Simulation summary

HfPb₂GeN₄ (Cm), using the Sn₂HfGeN₄ cell parameters by AM05 -> calculated smallest direct gap 2.231 eV
magnesium zinc oxide (MgZnO₂) (P4/mmm), -0.5% uniaxial strain parallel to [110] by HSE06 -> calculated smallest direct gap 4.681 eV; vs measured: MgZnO2 (alloy, P63mc): band gap = 4.5 eV (film)